| Compound | Symmetry | System | Theory | Remark | Result | experiment |
|---|---|---|---|---|---|---|
| TeO3 | R-3c | - | HSE12s | - | calculated widest gap near the Fermi level 3.121 eV; calculated gap between filled and empty levels 3.121 eV | band gap 3.25 eV (VF3-type rhombohedral (phase I, beta-TeO3), powder) |
| AlCNb | P4/nmm, No. 129 | (110)-oriented surface, 6.6 Å slab | DFT-HSE06 | doubtful: it includes the strain energy of another functional's geometry | surface energy 1.13 J/m² | - |
| wolframite indium tantalate | P2/c, No. 13 | Ge substituting for In, 1 in every 4 substituted | PET-OMat-S+D3(BJ) (machine-learned potential) | - | substitution energy 1.66 eV | - |
| CaPdAlSi2 | I-4m2 | - | MACE-MPA-0 (machine-learned potential) | - | bulk modulus 97 GPa | - |
| α-nickel molybdate | - | Cr substituting for Ni (site 2 of 2), 1 in every 4 substituted | DFT-r2SCAN | doubtful | largest spin moment on one atom 2.388 μB | - |
| GeNTa3 | Cmcm, No. 63 | - | r2SCAN+SOC | - | density of states within about 0.4 eV of the Fermi level 0.400 states/eV per atom | - |
| H6Li4Os | R-3c, No. 167 | Re substituting for Os, 1 in every 4 substituted | AM05 | - | net spin moment of the cell 1 μB; largest spin moment on one atom 0.614 μB | - |
| Mn3NbTi2 | P4/mmm, No. 123 | neutral Nb-on-Mn antisite (next to 8 Ti), 24 atoms/cell | DFT-r2SCAN | - | mean outward shift of the defect site's first shell of neighbours 0.032 Å; largest shift of a host atom 0.043 Å | - |
| NiSbAs | Pmn21 | (110) surface, 8.9 Å film | DFT-r2SCAN | - | work function 4.72 eV | - |
| BiLa2Pd4Sb3 | P-4m2, No. 115 | Cu substituting for Pd (site 2 of 3), 1 in every 16 substituted | DFT-PBEsol | - | substitution energy 0.86 eV | - |
| Ba3Hf2O9Zr | P-3m1, No. 164 | N substituting for O (next to 1 Hf and 1 Zr), 1 in every 18 substituted | DFT-r2SCAN | - | substitution energy 5.56 eV | - |
| As5In8P3 | P3m1, No. 156 | Al substituting for In (site 3 of 8), 1 in every 24 substituted | HSEsol | - | calculated widest gap near the Fermi level 0.689 eV; calculated gap between filled and empty levels 0.689 eV | - |
| GdIn3Yb2 | P-3m1, No. 164 | - | DFT-HSE06 | - | net moment 1.21 μB per atom | - |
| AlAu2 | Pnma, No. 62 | (001)-oriented surface, 8.9 Å slab | r2SCAN+SOC | doubtful: it includes the strain energy of another functional's geometry | surface energy 1.12 J/m² | - |
| Al2GaInP4 | Pmm2, No. 25 | Si substituting for Ga, 1 in every 4 substituted | GAM | doubtful: it includes the strain energy of another functional's geometry | substitution energy 1.66 eV | - |
| GaHf5 | Cmmm, No. 65 | (010)-oriented surface, 19.6 Å slab | DFT-PBEsol | - | work function 4.29 eV | - |